{"formula": "In3Al4P4Bi3", "sg": "R3m, No. 160", "xc": "LDA", "volume [A^3/atom]": 26}
{"formula": "cesium potassium aluminum hydride Cs2KAlH6", "sg": "Fm-3m, No. 225", "xc": "LDA", "volume [A^3/atom]": 16}
{"formula": "Sn2S3", "sg": "C2/m", "xc": "r2SCAN+rVV10", "volume [A^3/atom]": 23, "measured": "Sn2S3 (Pnma): volume 23.28 Å³/atom (diffraction)"}
{"formula": "Nb-Co-Ir compound Nb2CoIr3", "sg": "C2/m, No. 12", "xc": "GGA-PBEsol", "volume [A^3/atom]": 15}
{"formula": "RhTeS2", "sg": "C2/m", "case": "+2.4% biaxial strain in the (001) plane", "xc": "PET-OMat-S (machine-learned potential)", "volume [A^3/atom]": 22}
{"formula": "Y-Ru-Co-Ni compound Y8Ru2CoNi", "sg": "P422, No. 89", "xc": "HSE", "volume [A^3/atom]": 24}
{"formula": "NaHClBr", "sg": "Cm, No. 8", "case": "+0.75% biaxial strain in the (100) plane", "xc": "PET-OMAD-S (machine-learned potential)", "volume [A^3/atom]": 26}
{"formula": "magnesium tin sulfide Mg2Sn3S5", "sg": "R-3m, No. 166", "xc": "rev-vdW-DF2", "volume [A^3/atom]": 23}